Computed values

formula & symmetry & case & functional & remark & result & lab value \\
\hline
BaH2TeO2F4(100) slab & Pmn2_1, no. 31 & slab thickness = 12.3 Å & rMS-RPBEl & - & calculated minimum direct band gap 5.232 eV & bulk BaH2TeO2F4 (Pmn21): optical gap 5.9 eV \\
famatinite-type InGa3N4(100) slab & - & slab thickness = 11.6 Å & r2SCAN+rVV10 & - & calculated minimum direct band gap 0.987 eV & InGa3N4 (alloy, P63mc): band gap 2.55 eV (film, 105 nm, 295 K, optical transmission) \\
Si & C2/m & (110) surface, 10.8 Å film, hydrogen-capped & HISS & - & calculated minimum direct band gap 3.094 eV & bulk Si (crystalline silicon, Fd-3m): smallest direct gap 3.35 eV (E0' transition) \\
TiP2O6F2 & P-3m1 & sheet, 1 layer & HISS & - & calculated minimum direct band gap 4.997 eV; hole eff. mass (directional harmonic avg.) 1.176 m_0 & - \\
rhombohedral WS2 & - & 2D form, 1-layer & rev-vdW-DF2 & - & calculated minimum direct band gap 1.884 eV & bulk WS2 (3R, R3m): smallest direct gap 2.06 eV (77 K, A exciton transition energy, exciton binding not added) \\
Sr2CN2F2 & P-3m1 & - & LDA & - & calculated minimum direct band gap 3.664 eV & - \\
CsKNaP(10-10) slab & P-3m1, no. 164 & slab thickness = 9.0 Å & LDA & - & calculated minimum direct band gap 0.277 eV & - \\
CaZnAs(010) slab & C2/m, no. 12 & slab thickness = 8.4 Å & r2SCAN+rVV10 & - & calculated minimum direct band gap 0.832 eV & - \\
IrSbS(100) slab & Pca2_1, no. 29 & slab thickness = 9.0 Å & HISS & - & calculated minimum direct band gap 1.114 eV & - \\
CoAlCl6 & C2, no. 5 & 2D form, thickness of 2 layers & rVV10 & - & calculated minimum direct band gap 1.337 eV & - \\
Ga4BNP4 & Cm, no. 8 & - & HSE06 & - & calculated minimum direct band gap 1.516 eV & - \\
CsI2Br & Pnma & - & HSEsol & - & calculated minimum direct band gap 2.870 eV & - \\
NaSrAs & F-43m & (110) surface, 15.1 Å film & HISS+SOC & - & calculated minimum direct band gap 1.830 eV & - \\
Be2SeTe & I-42d & (110) surface, 9.5 Å film & HSE06 & - & calculated minimum direct band gap 3.154 eV & - \\
Sn2Ge3Se4Te(010) slab & Cm, no. 8 & slab thickness = 6.1 Å & HSE06 & - & calculated minimum direct band gap 1.331 eV & - \\
In3Ga2As2Sb3(100) slab & I-4m2, no. 119 & slab thickness = 8.7 Å & HISS & - & calculated minimum direct band gap 1.095 eV & - \\
Sr2CuGaO3S(100) slab & P4/nmm, no. 129 & slab thickness = 5.8 Å & HSE12 & - & calculated minimum direct band gap 1.070 eV & bulk Sr2CuGaO3S (P4/nmm): band gap 2.43 eV (powder, diffuse reflectance) \\
TlNbOBr4 & C2 & sheet, 2 layers & rVV10 & - & calculated minimum direct band gap 1.413 eV & - \\
BiSbSeTe2 & Cm, no. 8 & 2D form, 1-layer & HSE06+D3(BJ) & - & calculated minimum direct band gap 1.273 eV; hole eff. mass (directional harmonic avg.) 0.283 m_0 & - \\
Sr6S5Se & C2/m, no. 12 & - & HSE06 & - & calculated minimum direct band gap 3.805 eV & - \\
Ag2SnSe3 & - & (010) slab, ~13 Å slab cut parallel to {110} of the cubic parent structure, with Te occupying the outermost Se sites & HSE06 & doubtful & calculated minimum direct band gap 0.221 eV & - \\
W3MoS8 & Pm & sheet, 1 layer & HSE06+D3(BJ) & - & calculated minimum direct band gap 2.277 eV & Mo0.25W0.75S2 (alloy, P63/mmc): band gap 2.27 eV (1 layer, 300 K, scanning tunnelling spectroscopy) \\
Ba2PtPd & P21/m & (010) surface, 6.9 Å film & HSE06 & doubtful: the gap is so narrow that the bands may be crossed or inverted & calculated minimum direct band gap 0.096 eV & - \\
Ba5Bi2O2 & C2/m & (010) surface, 8.3 Å film & HSE06 & - & calculated minimum direct band gap 0.215 eV & - \\